Computed values

Q: What does r²SCAN give for tetragonal Y<sub>8</sub>Ir<sub>6</sub>CuAu intermetallic (space group I4/mmm)?
A: The theoretical band gap is 0.0 eV.

Q: What does HISS give for the (110) facet of tetragonal germanium monophosphide (5.0 Å thick)?
A: The theoretical band gap is 0.0 eV.
Experiment gives bulk GeP (C2/m) a band gap of 0.9 eV.

Task: estimate the HSE06 result for Mg3Y4Ru2 (space group P2/m).
Answer: theoretical band gap 0.0 eV

Q: What does r²SCAN give for monoclinic AuAgPd<sub>2</sub>In intermetallic (space group Cm)?
A: The theoretical band gap is 0.0 eV.

Q: What does r²SCAN give for the (110) facet of cubic TiFeIrGa intermetallic (space group F-43m) (6.3 Å thick) (remark: doubtful)?
A: The theoretical band gap is 0.0 eV.

Task: estimate the GGA-PBEsol result for orthorhombic ordered Zn<sub>0.25</sub>Cd<sub>0.75</sub>Se (space group Amm2).
Answer: theoretical band gap 0.7 eV

Task: estimate the HSE06 result for the (100) facet of tetragonal Sc<sub>2</sub>Y<sub>2</sub>Ge<sub>2</sub>N (space group I4/mmm) (4.3 Å thick).
Answer: theoretical band gap 0.0 eV

Q: What does r²SCAN give for a (110) film of Sr4Mg3Ag (about 11 Å thick (on the ordered crystal's own axes), with Ba for the outermost Sr)?
A: The theoretical band gap is 0.0 eV.

Q: What does HSE06 give for orthorhombic Fe<sub>2</sub>NiSn<sub>3</sub> intermetallic (space group Cmmm) (remark: doubtful: the cell isn't fully relaxed)?
A: The theoretical band gap is 0.0 eV.

Q: What does LDA give for rhombohedral Sc<sub>2</sub>SbS (space group R3m)?
A: The theoretical band gap is 0.0 eV.

Q: What does PBEsol+D3(BJ) give for the (100) facet of triclinic Au<sub>3</sub>GeSb (space group P-1) (8.5 Å thick)?
A: The theoretical band gap is 0.0 eV.

Task: estimate the r²SCAN+SOC result for tetragonal AuSn<sub>5</sub>Sb<sub>4</sub> (gold tin antimonide) (space group I4/mmm).
Answer: theoretical band gap 0.0 eV

Q: What does HSE03 give for tetragonal Zr<sub>4</sub>TiIn<sub>3</sub> intermetallic (space group I4/mmm)?
A: The theoretical band gap is 0.0 eV.

Task: estimate the r²SCAN result for Sr4Hf4O11 (space group Pmm2).
Answer: theoretical band gap 0.5 eV

Q: What does HISS give for the (100) facet of orthorhombic AlGaAsSb (space group Pmm2) (18.8 Å thick)?
A: The theoretical band gap is 1.4 eV.

Q: What does SCAN+rVV10 give for orthorhombic Ag<sub>2</sub>CaGeS<sub>4</sub> (space group I222)?
A: The theoretical band gap is 0.5 eV.

Q: What does DD-RSH-CAM give for ScPO4 (space group Cmcm)?
A: The theoretical band gap is 7.8 eV.
As measured, ScPO4 (I41/amd) has a band gap of 7.2 eV.

Q: What does HSE06 give for the (100) facet of orthorhombic YSc<sub>2</sub>N<sub>3</sub> (yttrium scandium nitride) (space group Cmcm) (5.7 Å thick)?
A: The theoretical band gap is 2.2 eV.

Task: estimate the B3LYP result for monoclinic CdK<sub>2</sub>GeSe<sub>3</sub>S (space group Cm).
Answer: theoretical band gap 3.3 eV

Q: What does LDA give for a two-dimensional structure of monoclinic Hf<sub>2</sub>ZrSn<sub>2</sub>S<sub>10</sub> (hafnium zirconium tin sulfide) (space group Cm) (number of layers: 2)?
A: The theoretical band gap is 0.6 eV.

Q: What does LAK give for monoclinic Li<sub>3</sub>AsSSe<sub>3</sub> (space group Cm)?
A: The theoretical band gap is 2.2 eV.

Q: What does HSE06 give for the (110) facet of tetragonal ordered CoGa<sub>0.8</sub>Al<sub>0.2</sub> (space group P4/mmm) (4.0 Å thick)?
A: The theoretical band gap is 0.0 eV.

Task: estimate the vdW-DF3-opt2 result for LaYZn2In2 (11-20) (space group P-3m1, #164) (4.6 Å film).
Answer: theoretical band gap 0.0 eV

Q: What does r²SCAN+rVV10 give for the (11-20) facet of hexagonal PbFrCO<sub>3</sub>F (space group P-6m2) (8.1 Å thick) (remark: doubtful: the cells may differ in a second way, such as a distortion that only some of them made, so their differences needn't come from the stated change)?
A: The theoretical band gap is 3.9 eV.

Task: estimate the HSE06 result for the (100) facet of orthorhombic MgSnO<sub>2</sub> (magnesium tin oxide) (space group Ama2) (14.5 Å thick).
Answer: theoretical band gap 2.8 eV

Task: estimate the HSEsol result for a two-dimensional structure of orthorhombic germanous oxide (space group Pca2<sub>1</sub>) (1L nanosheet).
Answer: theoretical band gap 4.3 eV

Q: What does GGA-PBEsol give for the (010) facet of orthorhombic dinickel silicide (space group Pmmn) (9.4 Å thick)?
A: The theoretical band gap is 0.0 eV.
In the lab, bulk Ni2Si (Pnma) shows a band gap of 0 eV (metallic, no gap).

Q: What does HSE06 give for the (100) facet of tetragonal HfTaC<sub>2</sub> (hafnium tantalum carbide) (space group P4/nmm) (9.6 Å thick)?
A: The theoretical band gap is 0.0 eV.

Task: estimate the HSEsol result for the (11-20) facet of trigonal Fe<sub>2</sub>CoNi<sub>3</sub> intermetallic (space group P-3m1) (6.2 Å thick).
Answer: theoretical band gap 0.0 eV

Task: estimate the GGA-PBEsol result for trigonal CoAu<sub>3</sub>Al<sub>6</sub> intermetallic (space group P3m1).
Answer: theoretical band gap 0.0 eV

Task: estimate the GGA-PBEsol result for the (100) facet of tetragonal HfTaAu intermetallic (space group P4/nmm) (5.1 Å thick).
Answer: theoretical band gap 0.0 eV

Q: What does BEEF-vdW give for Cu3HgCo4S8 (space group R-3m)?
A: The theoretical band gap is 0.0 eV.